How well do first-principles methods describe C4H4BaO6 (P21/c)?

Volume: calculated: r2SCAN+rVV10 9.92 Å³/atom | experiment: 10.17 Å³/atom (298 K, diffraction)